* rock-salt PbS, +2.4% equibiaxial strain in (001): DFT (PBE) volume per atom 28 Å³/atom [lab value: unstrained PbS (Fm-3m): volume 25.86 Å³/atom (120 K, diffraction)]
* rutile PbO<sub>2</sub>: DFT (PBEsol) volume per atom 14 Å³/atom [lab value: volume 13.87 Å³/atom (diffraction)]
* rock-salt PbTe (space group Fm-3m): DFT-LDA volume per atom 33 Å³/atom [lab value: volume 33.73 Å³/atom (diffraction)]
* B3 AlAs: DFT (PBEsol) volume per atom 23 Å³/atom [lab value: volume 22.67 Å³/atom (diffraction)]